{"formula": "YLuBi2O8", "sg": "P-1", "case": "2:2 superlattice", "xc": "HSE06 hybrid DFT", "volume per atom [Å³/atom]": 13}
{"formula": "CdTi2Si", "sg": "R-3m", "xc": "PET-OMAD-S (machine-learned potential)", "volume per atom [Å³/atom]": 18}
{"formula": "Ti2Zn3Rh3", "sg": "R-3m", "case": "2:2 superlattice", "xc": "PET-OMat-S (machine-learned potential)", "volume per atom [Å³/atom]": 15}
{"formula": "AgGa3AsPSe2", "sg": "Pmm2", "case": "3:3 superlattice", "xc": "r2SCAN meta-GGA", "volume per atom [Å³/atom]": 23}
{"formula": "purple gold (AuAl2)", "xc": "rSCAN", "volume per atom [Å³/atom]": 18, "experiment": "volume = 18.00 Å³/atom (diffraction)"}
{"formula": "WIr2Ga", "sg": "P4/mmm", "xc": "DFT (PBEsol)", "volume per atom [Å³/atom]": 14}
{"formula": "ZrNbMo2SiGe", "sg": "P21", "case": "2:2 superlattice", "xc": "r2SCAN meta-GGA", "volume per atom [Å³/atom]": 16}
{"formula": "ZrNbC", "sg": "P3m1", "case": "3:3 superlattice", "xc": "r2SCAN meta-GGA", "volume per atom [Å³/atom]": 16}
{"formula": "Hf2Ti2Fe3Ir", "sg": "P4mm", "case": "2:2 superlattice", "xc": "r2SCAN meta-GGA", "remark": "doubtful", "volume per atom [Å³/atom]": 15}
{"formula": "Cu3Sn", "sg": "P63/mmc", "xc": "SCAN+rVV10", "volume per atom [Å³/atom]": 14, "experiment": "Cu3Sn (Cmcm): volume = 14.29 Å³/atom (293 K, diffraction)"}
{"formula": "TaNi4Zn", "sg": "F-43m", "xc": "MACE-MPA-0 (machine-learned potential)", "volume per atom [Å³/atom]": 12}
{"formula": "CuIrAl10", "sg": "Pmmm", "case": "2:2 superlattice", "xc": "DFT (PBEsol)", "volume per atom [Å³/atom]": 15}
{"formula": "CaCdSi2O6", "sg": "P4/mmm", "case": "1:1 superlattice", "xc": "r2SCAN meta-GGA", "volume per atom [Å³/atom]": 9}
{"formula": "Ca2Eu2As2O", "sg": "Cmm2", "case": "2 + 2 superlattice", "xc": "DFT (PBEsol)", "volume per atom [Å³/atom]": 23}
{"formula": "D019 Ti3Sn", "sg": "P63/mmc", "xc": "MACE-MPA-0 (machine-learned potential)", "volume per atom [Å³/atom]": 18}
{"formula": "Mg4PdPtCu6", "sg": "R-3m", "case": "1 + 1 superlattice", "xc": "EAM (force field)", "remark": "doubtful: it relaxed to a cell whose proportions differ from the given one's by over 8%", "volume per atom [Å³/atom]": 16}